DFT results

monoclinic Y4ZrN5 [C2/m], spin-orbit: if heavy | r2SCAN | electrical resistivity of a square nanowire 8 nm wide at 300 K (r2SCAN, with any SOC correction): 43.4 μΩ·cm
tetragonal Ti2Ni2In [P42/mnm] | r2SCAN | electrical resistivity of a square nanowire 8 nm wide at 300 K (r2SCAN, with any SOC correction): 39.8 μΩ·cm | Drude relaxation time at 300 K (r2SCAN, with any spin-orbit correction): 8.5 fs | phonon contribution to the resistivity at 77 K from Ziman's formula with the r2SCAN functional and any spin-orbit coupling (SOC) correction: 9.52 μΩ·cm | ħω_p (r2SCAN, incl. any SOC correction): 3.08 eV | phonon-limited TCR at 300 K (r2SCAN, including any SOC correction): 0.363 % per K | maximum-to-minimum directional resistivity ratio from r2SCAN with any spin-orbit coupling correction: 2.94
cubic ZrRh2Cu [Fm-3m], spin-orbit: if heavy | r2SCAN | electrical resistivity of a square nanowire 8 nm wide at 300 K (r2SCAN, with any SOC correction): 50.3 μΩ·cm
tetragonal ScTi4N5 [I4/m] | r2SCAN | electrical resistivity of a square nanowire 8 nm wide at 300 K (r2SCAN, with any SOC correction): 26.6 μΩ·cm | electron mean free time in the Drude model at 300 K: 5.67 fs | phonon contribution to the resistivity at 77 K from Ziman's formula with the r2SCAN functional and any spin-orbit coupling (SOC) correction: 1.60 μΩ·cm | ħω_p (r²SCAN): 6.30 eV | phonon-limited TCR at 300 K (r2SCAN, including any SOC correction): 0.444 % per K | maximum-to-minimum directional resistivity ratio from r2SCAN with any spin-orbit coupling correction: 1.02
hexagonal Ti4SiC2 [P63/mmc], spin-orbit: if heavy | r2SCAN | electrical resistivity of a square nanowire 8 nm wide at 300 K (r2SCAN, with any SOC correction): 39.4 μΩ·cm
tetragonal LiTiGa6 [P4/mmm], spin-orbit: if heavy | r2SCAN | electrical resistivity of a square nanowire 8 nm wide at 300 K (r2SCAN, with any SOC correction): 35.4 μΩ·cm
ScGe2 [Cmcm] | r2SCAN | electrical resistivity of a square nanowire 8 nm wide at 300 K (r2SCAN, with any SOC correction): 24.4 μΩ·cm | electron mean free time in the Drude model at 300 K: 8.15 fs | phonon contribution to the resistivity at 77 K from Ziman's formula with the r2SCAN functional and any spin-orbit coupling (SOC) correction: 2.95 μΩ·cm | ħω_p (r²SCAN): 5.58 eV | phonon-limited TCR at 300 K (r2SCAN, including any SOC correction): 0.363 % per K | maximum-to-minimum directional resistivity ratio from r2SCAN with any spin-orbit coupling correction: 2.43
rock-salt ZrN [Fm-3m] | r2SCAN | electrical resistivity of a square nanowire 8 nm wide at 300 K (r2SCAN, with any SOC correction): 20.8 μΩ·cm | electron mean free time in the Drude model at 300 K: 4.27 fs | phonon contribution to the resistivity at 77 K from Ziman's formula with the r2SCAN functional and any spin-orbit coupling (SOC) correction: 1.39 μΩ·cm | ħω_p (r²SCAN): 8.90 eV | phonon-limited TCR at 300 K (r2SCAN, including any SOC correction): 0.421 % per K | maximum-to-minimum directional resistivity ratio from r2SCAN with any spin-orbit coupling correction: 1.00; vs measured: ZrN (Fm-3m): plasma energy 7.35 eV (film, 295 K, Drude-Lorentz fit to published optical spectra)
tetragonal Zn3InO4 [I-42m] | r2SCAN | electrical resistivity of a square nanowire 8 nm wide at 300 K (r2SCAN, with any SOC correction): 71.0 μΩ·cm | Drude relaxation time at 300 K (r2SCAN, with any spin-orbit correction): 10.4 fs | phonon contribution to the resistivity at 77 K from Ziman's formula with the r2SCAN functional and any spin-orbit coupling (SOC) correction: 3.98 μΩ·cm | ħω_p (r2SCAN, incl. any SOC correction): 3.37 eV | phonon-limited TCR at 300 K (r2SCAN, including any SOC correction): 0.412 % per K | maximum-to-minimum directional resistivity ratio from r2SCAN with any spin-orbit coupling correction: 1.19
orthorhombic Y2GaAs [Cmcm] | r2SCAN | electrical resistivity of a square nanowire 8 nm wide at 300 K (r2SCAN, with any SOC correction): 49.2 μΩ·cm | Drude relaxation time at 300 K (r2SCAN, with any spin-orbit correction): 16.4 fs | phonon contribution to the resistivity at 77 K from Ziman's formula with the r2SCAN functional and any spin-orbit coupling (SOC) correction: 6.23 μΩ·cm | ħω_p (r2SCAN, incl. any SOC correction): 2.77 eV | phonon-limited TCR at 300 K (r2SCAN, including any SOC correction): 0.359 % per K | maximum-to-minimum directional resistivity ratio from r2SCAN with any spin-orbit coupling correction: 6.63
monoclinic Zr2TiC2 [C2/m] | r2SCAN | electrical resistivity of a square nanowire 8 nm wide at 300 K (r2SCAN, with any SOC correction): 31.6 μΩ·cm | Drude relaxation time at 300 K (r2SCAN, with any spin-orbit correction): 16.4 fs | phonon-limited electrical resistivity at 77 K from the Ziman formula: 2.20 μΩ·cm | ħω_p (r2SCAN, incl. any SOC correction): 3.17 eV | phonon-limited TCR at 300 K (r2SCAN, including any SOC correction): 0.462 % per K | maximum-to-minimum directional resistivity ratio from r2SCAN with any spin-orbit coupling correction: 2.60
monoclinic TiV2C3 [C2/m] | r2SCAN | electrical resistivity of a square nanowire 8 nm wide at 300 K (r2SCAN, with any SOC correction): 45.4 μΩ·cm | Drude relaxation time at 300 K (r2SCAN, with any spin-orbit correction): 6.1 fs | phonon contribution to the resistivity at 77 K from Ziman's formula with the r2SCAN functional and any spin-orbit coupling (SOC) correction: 3.28 μΩ·cm | ħω_p (r2SCAN, incl. any SOC correction): 4.55 eV | phonon-limited TCR at 300 K (r2SCAN, including any SOC correction): 0.443 % per K | maximum-to-minimum directional resistivity ratio from r2SCAN with any spin-orbit coupling correction: 1.34
tetragonal CaCoRhSi2 [I-4m2], spin-orbit: if heavy | r2SCAN | electrical resistivity of a square nanowire 8 nm wide at 300 K (r2SCAN, with any SOC correction): 22.2 μΩ·cm
9R Li [R-3m] | r2SCAN | electrical resistivity of a square nanowire 8 nm wide at 300 K (r2SCAN, with any SOC correction): 20.9 μΩ·cm | Drude relaxation time at 300 K (r2SCAN, with any spin-orbit correction): 11.7 fs | phonon contribution to the resistivity at 77 K from Ziman's formula with the r2SCAN functional and any spin-orbit coupling (SOC) correction: 1.12 μΩ·cm | ħω_p (r2SCAN, incl. any SOC correction): 6.76 eV | phonon-limited TCR at 300 K (r2SCAN, including any SOC correction): 0.379 % per K | electrical resistivity anisotropy ratio (max/min): 1.07
orthorhombic NbRhSi [Pnma] | r2SCAN | electrical resistivity of a square nanowire 8 nm wide at 300 K (r2SCAN, with any SOC correction): 94.6 μΩ·cm | electron mean free time in the Drude model at 300 K: 30.48 fs | phonon contribution to the resistivity at 77 K from Ziman's formula with the r2SCAN functional and any spin-orbit coupling (SOC) correction: 6.17 μΩ·cm | ħω_p (r²SCAN): 1.76 eV | phonon-limited TCR at 300 K (r2SCAN, including any SOC correction): 0.384 % per K | maximum-to-minimum directional resistivity ratio from r2SCAN with any spin-orbit coupling correction: 1.40
orthorhombic Ni3As2 (trinickel diarsenide) [Ibam] | r2SCAN | electrical resistivity of a square nanowire 8 nm wide at 300 K (r2SCAN, with any SOC correction): 28.6 μΩ·cm | Drude relaxation time at 300 K (r2SCAN, with any spin-orbit correction): 13.5 fs | phonon contribution to the resistivity at 77 K from Ziman's formula with the r2SCAN functional and any spin-orbit coupling (SOC) correction: 3.27 μΩ·cm | ħω_p (r2SCAN, incl. any SOC correction): 4.10 eV | phonon-limited TCR at 300 K (r2SCAN, including any SOC correction): 0.364 % per K | maximum-to-minimum directional resistivity ratio from r2SCAN with any spin-orbit coupling correction: 1.29
trigonal MoAlSi [P3212] | r2SCAN | electrical resistivity of a square nanowire 8 nm wide at 300 K (r2SCAN, with any SOC correction): 37.4 μΩ·cm | Drude relaxation time at 300 K (r2SCAN, with any spin-orbit correction): 11.5 fs | phonon contribution to the resistivity at 77 K from Ziman's formula with the r2SCAN functional and any spin-orbit coupling (SOC) correction: 4.32 μΩ·cm | ħω_p (r2SCAN, incl. any SOC correction): 3.00 eV | phonon-limited TCR at 300 K (r2SCAN, including any SOC correction): 0.404 % per K | electrical resistivity anisotropy ratio (max/min): 2.45
hexagonal Li2ZnSi [P63/mmc] | r2SCAN | electrical resistivity of a square nanowire 8 nm wide at 300 K (r2SCAN, with any SOC correction): 42.0 μΩ·cm | Drude relaxation time at 300 K (r2SCAN, with any spin-orbit correction): 28.0 fs | phonon contribution to the resistivity at 77 K from Ziman's formula with the r2SCAN functional and any spin-orbit coupling (SOC) correction: 2.03 μΩ·cm | ħω_p (r2SCAN, incl. any SOC correction): 2.96 eV | phonon-limited TCR at 300 K (r2SCAN, including any SOC correction): 0.406 % per K | electrical resistivity anisotropy ratio (max/min): 4.71
Zr4Cu3 [I4/mmm] | r2SCAN | electrical resistivity of a square nanowire 8 nm wide at 300 K (r2SCAN, with any SOC correction): 46.0 μΩ·cm | Drude relaxation time at 300 K (r2SCAN, with any spin-orbit correction): 7.9 fs | phonon contribution to the resistivity at 77 K from Ziman's formula with the r2SCAN functional and any spin-orbit coupling (SOC) correction: 7.48 μΩ·cm | ħω_p (r2SCAN, incl. any SOC correction): 3.92 eV | phonon-limited TCR at 300 K (r2SCAN, including any SOC correction): 0.352 % per K | maximum-to-minimum directional resistivity ratio from r2SCAN with any spin-orbit coupling correction: 1.73
TiNb3C4 [Cmmm] | r2SCAN | electrical resistivity of a square nanowire 8 nm wide at 300 K (r2SCAN, with any SOC correction): 27.7 μΩ·cm | electron mean free time in the Drude model at 300 K: 5.2 fs | phonon contribution to the resistivity at 77 K from Ziman's formula with the r2SCAN functional and any spin-orbit coupling (SOC) correction: 2.24 μΩ·cm | ħω_p (r²SCAN): 6.46 eV | phonon-limited TCR at 300 K (r2SCAN, including any SOC correction): 0.429 % per K | maximum-to-minimum directional resistivity ratio from r2SCAN with any spin-orbit coupling correction: 1.00
PdIn [Pm-3m] | r2SCAN | electrical resistivity of a square nanowire 8 nm wide at 300 K (r2SCAN, with any SOC correction): 22.8 μΩ·cm | electron mean free time in the Drude model at 300 K: 7.38 fs | phonon contribution to the resistivity at 77 K from Ziman's formula with the r2SCAN functional and any spin-orbit coupling (SOC) correction: 2.30 μΩ·cm | ħω_p (r²SCAN): 8.01 eV | phonon-limited TCR at 300 K (r2SCAN, including any SOC correction): 0.341 % per K | maximum-to-minimum directional resistivity ratio from r2SCAN with any spin-orbit coupling correction: 1.00
Ti2ZnN [Cmcm] | r2SCAN | electrical resistivity of a square nanowire 8 nm wide at 300 K (r2SCAN, with any SOC correction): 47.6 μΩ·cm | Drude relaxation time at 300 K (r2SCAN, with any spin-orbit correction): 9.4 fs | phonon-limited electrical resistivity at 77 K from the Ziman formula: 5.85 μΩ·cm | ħω_p (r2SCAN, incl. any SOC correction): 3.09 eV | phonon-limited TCR at 300 K (r2SCAN, including any SOC correction): 0.415 % per K | maximum-to-minimum directional resistivity ratio from r2SCAN with any spin-orbit coupling correction: 2.16
La2YO3 [P-3m1] | r2SCAN | electrical resistivity of a square nanowire 8 nm wide at 300 K (r2SCAN, with any SOC correction): 62.6 μΩ·cm | Drude relaxation time at 300 K (r2SCAN, with any spin-orbit correction): 4.5 fs | phonon contribution to the resistivity at 77 K from Ziman's formula with the r2SCAN functional and any spin-orbit coupling (SOC) correction: 7.51 μΩ·cm | ħω_p (r2SCAN, incl. any SOC correction): 4.69 eV | phonon-limited TCR at 300 K: 0.374 % per K | maximum-to-minimum directional resistivity ratio from r2SCAN with any spin-orbit coupling correction: 1.03
monoclinic YZr5N4 [C2/m] | r2SCAN | electrical resistivity of a square nanowire 8 nm wide at 300 K (r2SCAN, with any SOC correction): 39.0 μΩ·cm | Drude relaxation time at 300 K (r2SCAN, with any spin-orbit correction): 9.5 fs | phonon-limited electrical resistivity at 77 K from the Ziman formula: 5.27 μΩ·cm | ħω_p (r2SCAN, incl. any SOC correction): 3.14 eV | phonon-limited TCR at 300 K (r2SCAN, including any SOC correction): 0.420 % per K | maximum-to-minimum directional resistivity ratio from r2SCAN with any spin-orbit coupling correction: 3.68